Simulation summary

linear response in PBEsol run on hexagonal ScRuGe in P6̄2m finished: electron-phonon coupling constant λ = 0.34
linear response in PBEsol run on rhombohedral LiSn₂Sb₂ in R3̄m finished: electron-phonon coupling constant λ = 0.72
linear response in PBEsol run on PbSnTa2S4 in P-3m1 finished: electron-phonon coupling constant λ = 0.35
linear response in PBEsol run on RuB2-type osmium diboride finished: electron-phonon coupling constant λ = 0.46; vs measured: electron–phonon coupling constant = 0.5 (by McMillan's formula, inverted McMillan formula)
linear response in PBEsol run on NiAs-type palladium monoantimonide finished: electron-phonon coupling constant λ = 0.51
linear response in PBEsol run on MgCd in Pmma finished: electron-phonon coupling constant λ = 0.29
linear response in PBEsol run on tetragonal Pt₅InP in P4/mmm finished: electron-phonon coupling constant λ = 0.15
linear response in PBEsol run on PtAg in P-6m2 finished: electron-phonon coupling constant λ = 0.21
linear response in PBEsol run on LuScS2 in I41/amd finished: electron-phonon coupling constant λ = 0.84
linear response in PBEsol run on hexagonal scandium monoselenide in P6₃/mmc finished: electron-phonon coupling constant λ = 0.35
linear response in PBEsol run on tetragonal YCoBN in P4/nmm finished: electron-phonon coupling constant λ = 0.11
linear response in PBEsol run on tetragonal MgPb₂H in P4/nmm finished: electron-phonon coupling constant λ = 1.26
linear response in PBEsol run on hexagonal LiLa₂Mg₃ in P6₃/mmc finished: electron-phonon coupling constant λ = 0.96
linear response in PBEsol run on hexagonal Sc₃Al₃Ge₂Si in P6̄2m finished: electron-phonon coupling constant λ = 0.36
linear response in PBEsol run on cubic TlPb₃Se₄ in Pm3̄m finished: electron-phonon coupling constant λ = 1.46
linear response in PBEsol run on trigonal RhPtPbSb in P3m1 finished: electron-phonon coupling constant λ = 0.57
linear response in PBEsol run on hexagonal Ti₂CS in P6₃/mmc finished: electron-phonon coupling constant λ = 0.11
linear response in PBEsol run on cubic potassium hexaboride in Pm3̄m finished: electron-phonon coupling constant λ = 0.30
linear response in PBEsol run on tetragonal ZrTe₄ in P4/mcc finished: electron-phonon coupling constant λ = 0.33
linear response in r2SCAN run on rhombohedral Li₂MgB₂ in R3̄m finished: electron-phonon coupling constant λ = 0.45
linear response in PBEsol run on cubic ordered LiMg₀.₅Zn₀.₅ in F4̄3m finished: electron-phonon coupling constant λ = 0.42
linear response in PBEsol run on half-Heusler CuCdSb finished: electron-phonon coupling constant λ = 0.33
linear response in PBEsol run on tetragonal BaLaSi₄ in I4̄m2 finished: electron-phonon coupling constant λ = 0.54
linear response in r2SCAN run on spinel CuRh₂S₄ finished: electron-phonon coupling constant λ = 0.63